Benchmark for Th2Zn (I4/mcm)

Lattice constant a
- calculated, r²SCAN: 7.656 Å
- experiment: 7.62 Å (C16)
- experiment: 7.6 Å
- experiment: 7.614 Å (diffraction)

Lattice constant c
- calculated, r²SCAN: 5.509 Å
- experiment: 5.658 Å (diffraction)
- experiment: 5.64 Å (body-centred tetragonal)

Volume
- calculated, PET-MAD-S 1.6 (machine-learned potential): 26.7 Å³/atom
- calculated, SevenNet-0 (machine-learned potential): 26.96 Å³/atom
- calculated, r²SCAN: 26.91 Å³/atom
- calculated, GGA-PBE: 27.04 Å³/atom
- calculated, PET-OMat-S (machine-learned potential): 27.16 Å³/atom
- calculated, LDA: 25.03 Å³/atom
- calculated, GGA-PBEsol: 25.68 Å³/atom
- experiment: 27.33 Å³/atom (diffraction)